Calculated properties

rhombohedral indium gallium aluminum arsenide In3GaAlAs5 (R3m) by PBEsol → Voigt–Reuss–Hill shear modulus 30.21 GPa, Hill Young's modulus EH 77.62 GPa, elastic modulus C11 104.8 GPa, elastic modulus C12 40.36 GPa, elastic modulus C13 33.70 GPa, elastic modulus C33 116.0 GPa
M'-type lutetium tantalate by r2SCAN → bulk modulus 148 GPa
hexagonal TlBr2I (P6_3/mmc) by r2SCAN → heat of formation -0.65 eV per atom
4Hb-tantalum(IV) sulfide, -1% biaxial strain in the (0001) plane by r2SCAN+D3(BJ) → volume 18.8 Å^3/atom [experiment: unstrained TaS2 (Fmm2): volume = 35.06 Å³/atom (diffraction)]
rhombohedral gold indium lead antimonide Au2In2PbSb (R3m) by r2SCAN → crystallographic density Dx 10.27 g/cm3, average distance from each atom to its closest neighbor 2.879 Å, cell length a 4.669 Å, c 24.47 Å, avg. NN distance at the Pb site (4 neighbors) 3.003 Å
orthorhombic hafnium ruthenium nitride Hf2RuN (Immm) by r2SCAN → heat of formation -0.68 eV per atom
orthorhombic lanthanum molybdenum nitride LaMoN3 (Pmc2_1) by r2SCAN → volume 13.4 Å^3/atom
tetragonal intermetallic Pt5Pd (P4/mmm) by LDA → D(E) averaged from about 0.2 eV below to about 0.2 eV above EF 1.825 states/eV per atom
monoclinic Cu2ZnSnS2TeSe (Cm) by r2SCAN → heat of formation -0.45 eV per atom
tetragonal intermetallic ZrTa2Ti3 (P4/mmm) by optB86b-vdW → volume 18.1 Å^3/atom
monoclinic magnesium mercury cadmium telluride MgHgCd2Te4 (Cm) by HSE06 → heat of formation -0.62 eV per atom
orthorhombic intermetallic MnIr2 (Cmmm), +1.2% uniaxial strain along [010] by r2SCAN → cell length a 3.816 Å, cell length b 11.76 Å, c 3.736 Å, crystallographic density Dx 17.41 g/cm3, average distance from each atom to its closest neighbor 2.663 Å, longest center-to-vertex distance in the Ir coordination polyhedron 2.761 Å
trigonal titanium tungsten carbide Ti5WC3 (P3m1) by MACE-MPA-0 (machine-learned potential) → heat of formation -0.60 eV per atom
trigonal Hg8S3SeTe4 (P3m1) by PET-OMat-S (machine-learned potential) → volume 32.4 Å^3/atom
rhombohedral MoSe2 (molybdenum diselenide) (R-3m) by GFN1-xTB (tight binding) (remark: doubtful: it relaxed to a cell whose proportions differ from the given one's by over 8%) → calculated VBM–CBM gap 0.00 eV [experiment: MoSe2 (2H, P63/mmc): band gap = 1.1 eV (indirect)]
Al5P2As2N (R3m) by HSE06 → heat of formation -0.58 eV per atom
tetragonal strontium molybdenum fluoride SrMoF6 (I4/m), -2% uniaxial strain along [110] by r2SCAN (remark: doubtful: two programs disagree under PBEsol) → distance from strontium to the closest atom in its first coordination shell 2.377 Å, average transverse strain -0.606 %
FePt2In (P4/mmm) by r2SCAN (remark: not the ground state) → heat of formation -0.35 eV per atom
monoclinic TeSe2 (C2/m), +1% uniaxial strain along [001] by rVV10 (remark: without LO-TO splitting) → top zone-centre optical mode 172 1/cm
trigonal WSiGe (P3_212) by HSE06 → calculated VBM–CBM gap 0.30 eV
orthorhombic hafnium titanium carbide HfTi3C4 (Cmmm) by HSE06 → volume 10.6 Å^3/atom
CdSnSSe (R-3m) by PET-MAD-S 1.6 (machine-learned potential) → elastic modulus C44 28.03 GPa, ν_VRH 0.325, longitudinal sound velocity vl (polycrystalline) 3.939 km s⁻¹, shear sound speed (polycrystalline) 2.006 km s⁻¹, Debye temperature from elastic wave velocities 233.1 K
rhombohedral CdSrBiAsO6 (R3) by SCAN → calculated VBM–CBM gap 2.51 eV
tetragonal Ti3NbC2N2 (P4mm), on the lattice of Ti3VC2N2 by PBEsol → D(E) averaged from about 0.2 eV below to about 0.2 eV above EF 0.355 states/eV per atom
rhombohedral intermetallic Hf2WSn3 (R-3m) by PBEsol → heat of formation 0.17 eV per atom
tetragonal intermetallic RuCu3Al4 (P4/mmm) by r2SCAN+rVV10 → heat of formation -0.38 eV per atom
BaSr2ZrAl2O9 (P-3m1) by HSE06 → calculated VBM–CBM gap 0.00 eV
tetragonal SiGeC2 (P-4m2) by AM05 → volume 11.1 Å^3/atom
trigonal LiInTe2 (lithium indium telluride) (P-3m1), +1.5% uniaxial strain along [11-20], other dimensions held by r2SCAN+rVV10 → calculated VBM–CBM gap 0.47 eV [experiment: unstrained LiInTe2 (tetragonal, I-42d): band gap = 1.5 eV (direct)]
rhombohedral gadolinium gallium oxide GdGa3O6 (R3) by HSE06 → calculated VBM–CBM gap 4.54 eV
hexagonal Ca3SeC3 (P-6m2) by revTPSS → heat of formation -0.73 eV per atom
tetragonal MgGeN2 (magnesium germanium nitride) (I-42d) by SevenNet-0 (machine-learned potential) → elastic modulus C44 113.7 GPa, ν_VRH 0.290, longitudinal sound velocity vl (polycrystalline) 7.538 km s⁻¹, shear sound speed (polycrystalline) 4.101 km s⁻¹, Debye temperature from elastic wave velocities 593.8 K